When CsK3Au3 [P6_3/m, no. 176] is calculated with r²SCAN, the computed E_gap is 0.00 eV.
We ran HSE on PbCl2-type thorium disulphide [Pnma, no. 62] and found that its computed E_gap is 1.84 eV.
We ran DD-r2SCANH with spin-orbit coupling on Ba(NO2)I [Pnma, no. 62] and found that its computed E_gap is 4.24 eV.
We ran HSE on PbMg(CO3)2 [R-3, no. 148] and found that its computed E_gap is 5.77 eV.
When Sc4Sn2Ge [I-42d, no. 122] is calculated with r²SCAN, the computed E_gap is 0.00 eV.
We ran HSE on beta-selenious anhydride [Pmc2_1, no. 26] and found that its computed E_gap is 5.20 eV.
When K2Pb2Si2O7 [P-3m1, no. 164] is calculated with HSE, the computed E_gap is 4.27 eV.
We ran r²SCAN on V3N2 [R-3m, no. 166] and found that its computed E_gap is 0.00 eV.
When chalcopyrite CuBSe2 [I-42d, no. 122] is calculated with HSE, the computed E_gap is 2.38 eV.
When CsKHfCl6 [F-43m, no. 216] is calculated with DD-r2SCANH with spin-orbit coupling, the computed E_gap is 7.37 eV.
When SbTeI [P3m1] is calculated with HSE, the computed E_gap is 1.23 eV. As measured, SbTeI (phase not stated) has an optical gap of 1.25 eV (along c, light polarised E parallel to c).
We ran HSE on YCd2InS4 [P-3m1, no. 164] and found that its computed E_gap is 1.78 eV.
We ran HSE on AgRh(CO3)2 [R-3c, no. 167] and found that its computed E_gap is 3.66 eV.
When NaZnP [P4/nmm, no. 129] is calculated with DD-RSH-CAM with spin-orbit coupling, the computed E_gap is 2.14 eV.
When anorpiment (As2S3) [P-1] is calculated with HSE, the computed E_gap is 2.64 eV. In experiments on As2S3 (amorphous), the optical gap is 2.5 eV (10 K).
When Li2BaCd2Ge2 [R-3m, no. 166] is calculated with HSE, the computed E_gap is 0.00 eV.
When lithium zinc phosphide [P4/nmm, no. 129] is calculated with HSE, the computed E_gap is 1.75 eV. Experiment gives LiZnP (F-43m) a band gap of 2.04 eV (optical measurement at room temperature).
We ran GGA-PBEsol on ScRu2Al2 [I4/mmm, no. 139] and found that its computed E_gap is 0.00 eV.
We ran r2SCAN+rVV10 on LiCuTe [P4/nmm, no. 129] and found that its computed E_gap is 1.48 eV.
When magnesium dibromide [P-3m1, no. 164] is calculated with HSE, the computed E_gap is 5.50 eV. In the lab, it shows a band gap of 8.2 eV.
When KPb2Se2Br [I4/mmm] is calculated with HSE, the computed E_gap is 1.63 eV.
When KCuAl2Se4 [Ama2, no. 40] is calculated with HSE, the computed E_gap is 2.71 eV.
When sodium wolframate [Fddd, no. 70] is calculated with HSE, the computed E_gap is 5.92 eV.
We ran r²SCAN on TlNbWO6 [Ima2, no. 46] and found that its computed E_gap is 3.48 eV.
When potassium hexatitanate [C2/m, no. 12] is calculated with HSE, the computed E_gap is 4.46 eV.
When RbGaBr3 [P2_1/c, no. 14] is calculated with HSE, the computed E_gap is 4.35 eV.
When disodium metasilicate [Cmc2_1, no. 36] is calculated with DD-r2SCANH, the computed E_gap is 8.41 eV.
We ran HSE on Rb2Li2ZrTe4 [Ibam] and found that its computed E_gap is 2.55 eV.
We ran r2SCAN+rVV10 on Zr5NiAl2 [I4/mcm, no. 140] and found that its computed E_gap is 0.00 eV.
We ran r2SCAN+rVV10 on SrGa2Ge2 [I4/mmm, no. 139] and found that its computed E_gap is 0.00 eV.
We ran r2SCAN+rVV10 on PtWO4 [Cmm2] and found that its computed E_gap is 0.95 eV.
When Y3GaO6 [Cmc2_1, no. 36] is calculated with DD-r2SCANH with spin-orbit coupling, the computed E_gap is 6.62 eV. As measured, it has a band gap of 5.49 eV (powder, UV-visible absorption).